GaAl2As3 in Cmc2_1, No. 36, in the GaAl2P3 lattice
functional: LDA
computed minimum direct band gap: 1.580 eV

Nb3HfCN3 in I4mm
functional: PBEsol
computed band-gap energy: 0.00 eV

TlMgScI2Br4 in C2, No. 5
functional: PET-OMAD-S+D3(BJ) (machine-learned potential)
B0: 22 GPa

MgZn2S3 in P-4m2, No. 115
functional: r²SCAN
computed minimum direct band gap: 2.998 eV

Cs2SnBr3ClI2 in Fmm2, No. 42
functional: PBEsol
electron effective mass m*: 0.30 m₀

kesterite-type Cu2ZnSnSe4, under uniaxial strain of -3% in the [001] direction
functional: r²SCAN+D3(BJ)
mean atomic volume: 22.5 Å^3/atom
experimental value: unstrained Cu2ZnSnSe4 (I-42m): volume = 22.93 Å³/atom (diffraction)

CsKAu2F8 in Imm2, No. 44
functional: HSE06
minimum optical phonon frequency ω_min at the Γ point (imaginary modes negative): -44.01 cm⁻¹

half-Heusler TiCoSb, ε_biax = +1.5% in the (001) plane
functional: PET-MAD-S 1.6 (machine-learned potential)
ΔE vs. the undeformed cell: 6.884 meV per atom
avg. in-plane stress (+ = tension): 4.363 GPa

PtAl3 in P-3m1, No. 164
functional: r²SCAN
out-of-plane (c-axis) ρλ product: 11.32 10⁻¹⁶ Ω m²

B1 AlN, ε_biax = -1.2% in the (001) plane
functional: r²SCAN+D3(BJ)-ATM
mean atomic volume: 8.0 Å^3/atom
experimental value: unstrained AlN (P63mc): volume = 10.43 Å³/atom (diffraction)

Ca4I5Cl3 in Cm, No. 8
functional: PET-MAD-S 1.6+D3(BJ) (machine-learned potential)
Voigt–Reuss–Hill shear modulus: 7.95 GPa
Young's modulus E in the Hill approximation: 20.02 GPa
maximum zone-centre vibrational frequency of the computational cell: 253.4 cm⁻¹
energy relative to the composition-weighted average of CaI2 and CaCl2 in their R-3m forms: 11.73 meV per atom
Poisson's ratio from the Hill-averaged bulk and shear moduli: 0.259

Ca6SSe3Te2 in C2/m, No. 12
functional: PBEsol
minimum optical phonon frequency ω_min at the Γ point (imaginary modes negative): 58.42 cm⁻¹
relative permittivity εr (electronic contribution, averaged over directions): 6.158
mean phonon thermal conductivity κph at a temperature of 300 K: 4.594 W/(m·K)
orientation-averaged phonon thermal conductivity at 300 K for isotopically pure material: 4.688 W/(m·K)
orientationally averaged refractive index in the long-wavelength limit: 2.481

2H-SiC, ε_biax = +0.75% in the (11-20) plane
functional: TASK
computed band-gap energy: 2.98 eV
experimental value: unstrained SiC (2H, P63mc): band gap = 3.3 eV (298 K, indirect, approximate)

Ca2Ag3 in P-3m1
functional: PBEsol
minimum optical phonon frequency ω_min at the Γ point (imaginary modes negative): 67.05 cm⁻¹

Al4InP3Se3 in Pmm2
functional: SCAN+rVV10
hole conductivity effective mass (directional harmonic mean): 0.891 m₀

SrLa2SnO6 in R-3, No. 148, under uniaxial strain of -1.5% in the [11-20] direction
functional: PBEsol
computed minimum direct band gap: 4.274 eV

BaSrPt2Ga2 in P-3m1
functional: MACE-MPA-0 (machine-learned potential)
Voigt–Reuss–Hill shear modulus: 15.26 GPa
Young's modulus E in the Hill approximation: 41.72 GPa
C11: 91.27 GPa
C12: 69.88 GPa
C13: 37.85 GPa
C33: 48.76 GPa

SrPdH4 in Immm, No. 71, under +1.5% shear between [001] and [100]
functional: HSEsol
minimum optical phonon frequency ω_min at the Γ point (imaginary modes negative): 109.9 cm⁻¹

Nb8Tl in Fmmm, on the lattice of Nb8Al
functional: HSE06
computed band-gap energy: 0.00 eV

ScPt2In in I-4m2, No. 119
functional: r²SCAN+D3(BJ)-ATM+SOC
mean atomic volume: 17.2 Å^3/atom

hexagonal MoP, ε_biax = +1% in the (11-20) plane
functional: r²SCAN
intrinsic resistivity at 300 K: 11.8 μΩ cm

BiTaO4 in Cmc2_1, No. 36
functional: HSE06
computed minimum direct band gap: 4.401 eV
experimental value: BiTaO4 (P-1): band gap = 3.06 eV (powder, UV-vis diffuse reflectance)

Ba2Ni in R-3m
functional: HISS
computed band-gap energy: 0.00 eV

CdLaLuSiO6 in R3, No. 146
functional: SevenNet-0 (machine-learned potential)
E_f: -2.77 eV/atom